FeI₂ (iron(II) iodide) (space group P3̄m1) / r²SCAN+rVV10 / cell volume per atom 31.1 Å³/atom
CSi7 (space group Amm2), at 1.5 GPa / DFT (LDA) / cell volume per atom 16.6 Å³/atom
LiBiZr₂Se₆ (space group Pmm2), at 1.5 GPa / DFT-PBEsol / cell volume per atom 27.5 Å³/atom
cubic barium titanate (space group Pm3̄m), -3.6% uniaxial strain along [110] / rigid-ion Morse (force field) / cell volume per atom 12.6 Å³/atom; vs expt.: unstrained BaTiO3 (Pm-3m): volume = 13.14 Å³/atom (298 K, diffraction)
MgHf₂Zr (space group Pmm2) / DFT-PBEsol / cell volume per atom 21.5 Å³/atom
K₄ZnBi₂ (space group C222₁) / WC / cell volume per atom 39.5 Å³/atom; vs expt.: volume = 40.82 Å³/atom (293 K, diffraction)
L12 Fe₃Pd (space group Pm3̄m), spins ferromagnetic / DFT-PBE / cell volume per atom 13.1 Å³/atom; vs expt.: Fe3Pd (Pm-3m): volume = 13.91 Å³/atom (diffraction)
Ag₂AuBi (space group F4̄3m) / PET-OMat-S (machine-learned potential) / cell volume per atom 21.2 Å³/atom
AuCuSn₂ (space group P3̄m1), -1.5% uniaxial strain along [1-100] / PET-OMAD-S (machine-learned potential) / cell volume per atom 20.2 Å³/atom
GaGeSbSe4 (space group I-4m2), at 6 GPa / DFT (LDA) / cell volume per atom 21.1 Å³/atom
Sn₂S₃Te (space group P3m1) / PBE+D3(BJ) / cell volume per atom 23.5 Å³/atom
Hg4Te2SeS (space group Cm) / DFT-PBEsol / cell volume per atom 33.8 Å³/atom
WTi₃O₈ (space group Cmmm) / PET-OMat-S (machine-learned potential) / cell volume per atom 11.1 Å³/atom
Li₂InGaO₄ (space group C2/m) / DFT-r2SCAN / cell volume per atom 9.9 Å³/atom
ZrTiO4 (space group P21/m) / DFT-PBE / cell volume per atom 11.1 Å³/atom
Al₄SbAs₃ (space group P4̄3m), +0.75% biaxial strain in the (001) plane / DFT-PBEsol / cell volume per atom 24.6 Å³/atom
PtCu₃Sn₄ (space group P2/m), +1% biaxial strain in the (010) plane / DFT-PBE / cell volume per atom 19.9 Å³/atom
WMo₃S₈ (space group Cm), +2% uniaxial strain along [010] / PET-OMAD-S+D3(BJ) (machine-learned potential) / cell volume per atom 16.4 Å³/atom
Na2Li2V5O12 (space group P-3) / PBE+U / cell volume per atom 10.8 Å³/atom
GaAlO₃ (space group R3c), +0.8% uniaxial strain along [0001] / MACE-MPA-0 (machine-learned potential) / cell volume per atom 9.4 Å³/atom
AlB₂N₃ (space group P6̄m2), at 2 GPa / PBE+D3(BJ) / cell volume per atom 9.8 Å³/atom
MgCr₂O₄ (magnesium chromite) (space group I4₁/amd), +2% biaxial strain in the (001) plane / rigid-ion Morse (force field) / cell volume per atom 10.7 Å³/atom; vs expt.: unstrained MgCr2O4 (I41/amd): volume = 10.31 Å³/atom (diffraction)
Sr₂TiSnO₆ (space group P4/mmm), at 5 GPa / vdW-DF-cx / cell volume per atom 12.5 Å³/atom
PtNi₂ (space group I4/mmm) / MEAM (force field) (remark: doubtful: it relaxed to a cell whose proportions differ from the given one's by over 8%) / cell volume per atom 12.5 Å³/atom
Nb₂CrSi₆ (space group C222) / DFT-PBE / cell volume per atom 13.9 Å³/atom
Mg₄ZnO₅ (space group I4/m), +1% biaxial strain in the (001) plane / DFT-PBEsol / cell volume per atom 9.5 Å³/atom
theta-alumina, +1% biaxial strain in the (001) plane / rigid-ion Morse (force field) / cell volume per atom 9.0 Å³/atom; vs expt.: unstrained Al2O3 (C2/m): volume = 9.37 Å³/atom (diffraction)
Pd₃Nb₂S₈ (space group Pbam) / DFT-r2SCAN / cell volume per atom 20.8 Å³/atom
In₃GaSe₃S (space group P3m1), at 4 GPa / r²SCAN+rVV10 / cell volume per atom 24.9 Å³/atom
MnFe₂Pd₄Ni₅ (space group P4mm), -2.4% biaxial strain in the (110) plane / DFT-PBEsol / cell volume per atom 11.9 Å³/atom
HfNi₄Sn (space group F4̄3m), -1% biaxial strain in the (001) plane / DFT-PBEsol / cell volume per atom 13.0 Å³/atom
CoPtGeSi (space group Pmn2₁) / MACE-MPA-0 (machine-learned potential) / cell volume per atom 14.3 Å³/atom